r2SCAN run on orthorhombic BaEu₂ZnO₅ (space group No. 62) finished: volume per atom = 14 Å3/atom [observed: volume = 14.48 Å³/atom (diffraction)]